First-principles data

At the DFT-PBEsol level, Co4Ir (I4/mmm, No. 139) shows an average volume per atom of 11.2 Å³/atom. According to PET-OMat-S+D3(BJ) (machine-learned potential), WTiZnO6 (Cm, No. 8) (+2% [100] uniaxial strain) has an average volume per atom of 12.1 Å³/atom. According to DFT-PBEsol, rocksalt strontium monoxide (Fm-3m, No. 225) has an average volume per atom of 16.9 Å³/atom. In experiments on it, the volume is 17.18 Å³/atom (diffraction). According to PET-MAD-S 1.6 (machine-learned potential), CuPtAsS2 (Cmc2_1, No. 36) has an average volume per atom of 17.6 Å³/atom. In experiments on it, the volume is 17.45 Å³/atom (diffraction). According to MACE-MPA-0 (machine-learned potential), AlIn2P2Sb (Imm2, No. 44) (-3% isotropic strain within the (001) plane) has an average volume per atom of 26.7 Å³/atom. According to DFT-PBEsol, FeMoCa2Si2 (P-4m2, No. 115) (P = 6 GPa) has an average volume per atom of 18.1 Å³/atom. At the PET-OMat-S (machine-learned potential) level, ordered Cd0.5Hg0.5S (R3m, No. 160) shows an average volume per atom of 26.6 Å³/atom. According to MACE-MPA-0 (machine-learned potential), Ga3AlSb4 (Cm) (+2.4% biaxial strain in the (001) plane) has an average volume per atom of 30.6 Å³/atom. At the DFT-PBEsol level, NiPdGeSi (Pmn2_1, No. 31) (+0.8% isotropic strain within the (001) plane) shows an average volume per atom of 14.0 Å³/atom. According to DFT-PBEsol, AgMo (Cmmm, No. 65) has an average volume per atom of 15.7 Å³/atom. According to PBEsol+D3(BJ), PbSnO2 (P4mm) has an average volume per atom of 17.5 Å³/atom. At the DFT-PBEsol level, ordered Cd0.5Hg0.5S0.5Se0.5 (P3m1, No. 156) (-1.6% [0001] uniaxial strain) shows an average volume per atom of 26.7 Å³/atom. According to DFT-PBE, Ba2TiNbO6 (P4/mmm) has an average volume per atom of 13.5 Å³/atom. At the DFT (LDA) level, Fe2Th (Fd-3m, No. 227) (treated as non-magnetic) shows an average volume per atom of 14.8 Å³/atom. Measurements on Fe2Th (I4/mmm) find a volume of 26.69 Å³/atom (diffraction). According to PET-OMat-S (machine-learned potential), Ti2BSn (P6_3/mmc, No. 194) has an average volume per atom of 16.2 Å³/atom. At the MACE-MPA-0 (machine-learned potential) level, Fe3Ni3Se8 (C2/m) (-1.5% biaxial strain in the (001) plane) shows an average volume per atom of 16.5 Å³/atom. According to optB88-vdW, AlGaO3 (Imma, No. 74) has an average volume per atom of 9.3 Å³/atom. At the DFT-PBEsol level, NbTaCN (P-6m2, No. 187) (-1% isotropic strain within the (0001) plane) shows an average volume per atom of 10.8 Å³/atom. According to RPBE, Ga2PN (P-4m2, No. 115) has an average volume per atom of 16.4 Å³/atom. At the SevenNet-l3i5 (machine-learned potential) level, LiTaO3 (R-3c) (-1.5% uniaxial strain along [1-100]) shows an average volume per atom of 10.9 Å³/atom. In experiments on unstrained LiTaO3 (R3c), the volume is 10.57 Å³/atom (293 K, diffraction). According to DFT-PBEsol, BiSb6 (C2/m) has an average volume per atom of 29.2 Å³/atom. At the DFT (r2SCAN) level, B4 magnesium monosulfide shows an average volume per atom of 22.6 Å³/atom. In experiments on MgS (Fm-3m), the volume is 17.61 Å³/atom (diffraction). At the DFT-PBEsol level, ordered PtPdGe0.5Si1.5 (Pm, No. 6) shows an average volume per atom of 15.1 Å³/atom. At the GFN1-xTB (tight binding) level, zincblende gallium monoarsenide (P = 4 GPa) shows an average volume per atom of 22.6 Å³/atom. Measurements on GaAs (F-43m) at ambient pressure find a volume of 22.59 Å³/atom (diffraction).